Calculated properties

## SnS2, sheet, two layers, turned 180°, S over Sn
r²SCAN+D3(BJ) results
electron affinity: 5.3 eV

## BrClI2K4 (P21/m), 2/2 superlattice
PET-OMAD-S+D3(BJ) (machine-learned potential) results
shear modulus (Hill average): 7.87 GPa
Young's modulus (Hill average): 20.43 GPa

## Bi2SSe2, sheet, two layers, parallel, Se over Bi
r²SCAN+rVV10 results
ionization potential: 5.9 eV

## TiGe (F-43m)
DFT (PBE) results
remark: doubtful: the cell is unstable against strain in DFT
elastic constant C11: 52.39 GPa
elastic constant C12: 64.45 GPa
elastic constant C44: -10.38 GPa

## AgNaO (P4/nmm), 1/1 superlattice
DFT (r2SCAN) results
volume: 15 Å³ per atom
measured: AgNaO (I-4m2): volume 17.37 Å³/atom (diffraction)

## InPSZn (R3m)
BLYP results
volume: 25 Å³ per atom

## ordered AlAs0.5P0.5 (P4/mmm), 1/1 superlattice
PET-OMAD-S (machine-learned potential) results
shear modulus (Hill average): 35.08 GPa
Young's modulus (Hill average): 93.51 GPa
Poisson's ratio (Hill average): 0.333
longitudinal speed of sound in a polycrystal: 5.989 km/s
transverse speed of sound in a polycrystal: 2.998 km/s
elastic Debye temperature: 389.4 K

## I2Pb, atomically thin sheet, double layer, interlayer rotation 180°, I over a subsurface I site
PBE+D3(BJ) results
binding energy of the two layers: 0.190 J/m²